| Crystal | Space group | Case | Functional | Remark | Result | expt. |
|---|---|---|---|---|---|---|
| Ba3Ir4B4 | I4/mmm | - | r2SCAN+rVV10 | - | average volume per atom 21.6 Å³ per atom | - |
| CaSnSeS | R3m | - | HSE06 with spin-orbit coupling | - | difference between the direct and fundamental band gaps (HSE06+SOC) 0.00 eV; HSE06 energy gap without minus with spin-orbit interaction 0.05 eV | - |
| Cu16Zn8Sn7GeTe7Se24S | Cm | - | HSEsol | - | calculated density 5.79 g cm⁻³; energy relative to the most stable decomposition products 19 meV/atom | - |
| Y4Bi2S9 | C2/m | - | HSE06+D3 | - | formation energy -1.68 eV atom⁻¹ | - |
| MgWO4 | C2 | - | PBEsol | - | shear modulus μ 50 GPa; elastic modulus (E) 128 GPa | - |
| MgCdTe2 | I-42d | - | HSE06 | - | Nv*K* for holes (HSE06) 1.8; minimum effective mass of holes over all directions at the HSE06 level 0.69 m0; largest principal hole effective mass (HSE06) 0.71 m0; minimum vertical separation between the two highest valence bands near the VBM (HSE06) 0.00 eV; assured HSE06 complexity factor for holes 1.8; assured hole density-of-states effective mass (HSE06) 1.04 m0 | - |
| Hf2WC3 | P63/mmc | (10-11) surface | r²SCAN | - | surface energy per unit area 2.98 J m⁻² | - |
| TaNi2Te2 | Pnma | - | r²SCAN | - | calculated density 8.84 g cm⁻³; energy relative to the most stable decomposition products 12 meV/atom; atomization energy per atom 4.75 eV atom⁻¹; Fermi-level density of states 0.49 per eV per atom | - |
| NdTaO4 | P2 | - | a learned potential, on slabs that it relaxed and DFT didn't | - | average surface energy of the equilibrium crystal shape from slabs relaxed with a machine-learned potential rather than DFT 1.01 J m⁻²; fractional contribution of the dominant facet family to the Wulff surface area, using MLFF-relaxed rather than DFT-relaxed slabs 40 %; equilibrium morphology flatness from MLFF-optimised slabs without DFT re-optimisation 1.1; elongation of the Wulff construction from slabs optimized with a machine learning interatomic potential but not with DFT 1.14; sphericity of the equilibrium crystal shape from slabs relaxed with a machine-learning potential rather than DFT 0.88 | - |
| Nd3BeAlS7 | P6_3 | - | r²SCAN | - | formation energy -1.98 eV atom⁻¹ | - |
| Na2Li7Mg3Au6In3Sn3 | P3m1 | - | r2SCAN+rVV10 | - | formation energy -0.47 eV atom⁻¹ | - |
| GdGa15As16 | I-43m | - | r²SCAN | the magnetic order is undecided | net magnetization 0.22 Bohr magnetons per atom | - |
| trirutile ZnSb2O6 | - | - | HSE06 | - | theoretical Eg 2.77 eV | band gap 3.38 eV (tri-rutile, single crystal, optical absorption) |
| Ca3WO6 | R3 | - | HSE06 | - | static relative permittivity 15.5 | Ca3WO6 (P21/c): static permittivity 15.3 (polycrystal, microwave dielectric measurement) |
| Ta8Mo4AsS23 | Cm | - | r²SCAN | - | net magnetization 0.00 Bohr magnetons per atom | - |
| Eu3Ru2H10 | P-4m2 | - | r²SCAN | - | average volume per atom 13.0 Å³ per atom | - |
| CaHfN2 | I4_1/amd | - | r²SCAN | - | calculated density 7.95 g cm⁻³; energy relative to the most stable decomposition products 114 meV/atom; atomization energy per atom 6.21 eV atom⁻¹ | - |
| Nb4Pt4In3Ga (311) | P-43m | - | r2SCAN+rVV10 | may be polar | surface energy per unit area 2.33 J m⁻² | - |
| Rb12Zn17GeS24 | C2 | - | r²SCAN | - | average volume per atom 24.3 Å³ per atom | - |
| Sc9W4O26 | C2/m | - | r2SCAN+U | - | theoretical minimum direct band gap 0.32 eV | - |
| (N2O)(SO2F2)3 (010) | P1 | - | r2SCAN+rVV10 | - | surface energy per unit area 0.11 J m⁻² | - |
| PbSb2O6 | P-31m | - | r²SCAN | - | formation energy -1.55 eV atom⁻¹ | - |
| ScZr3C3N | P4/mmm | - | r²SCAN | - | calculated density 6.02 g cm⁻³; atomization energy per atom 7.35 eV atom⁻¹; Fermi-level density of states 0.096 per eV per atom | - |
| NbMoO4 | Pbcn | - | r²SCAN | - | net magnetization 0.00 Bohr magnetons per atom | - |
| HfZr4N6 (10-1) | C2/m | - | r²SCAN | - | work function 2.59 eV | - |
| ZnHPTeO6 | P21 | - | vdW-DF-cx | - | formation energy -1.57 eV atom⁻¹ | - |
| RbNa9Pt14Cu5Au | C2/m | - | PBEsol | - | formation energy -0.19 eV atom⁻¹ | - |
| (CO2)(TeF6)2 | C2/m | (13-1) surface | r2SCAN+rVV10 | - | surface energy per unit area 0.12 J m⁻² | - |
| LiHgZn2BS5 | P1 | P on S's site | the study of a defect (r2SCAN+rVV10, against HSE06's band edges, with one trapped carrier's self-interaction removed) | - | defect formation energy (DFE) with EF at the center of the band gap, under defect-favoring growth conditions 1.76 eV | - |
| BiScO4 | Pca2_1 | - | r²SCAN | - | compression modulus 142 GPa | - |
| Ti2GaGeC | Pnma | (011) surface | r²SCAN | - | work function 4.04 eV | - |
| Pt10As3Te17 | P-1 | (001) surface | RPBE | - | RPBE-calculated hydrogen adsorption energy ΔE_H* 0.06 eV | - |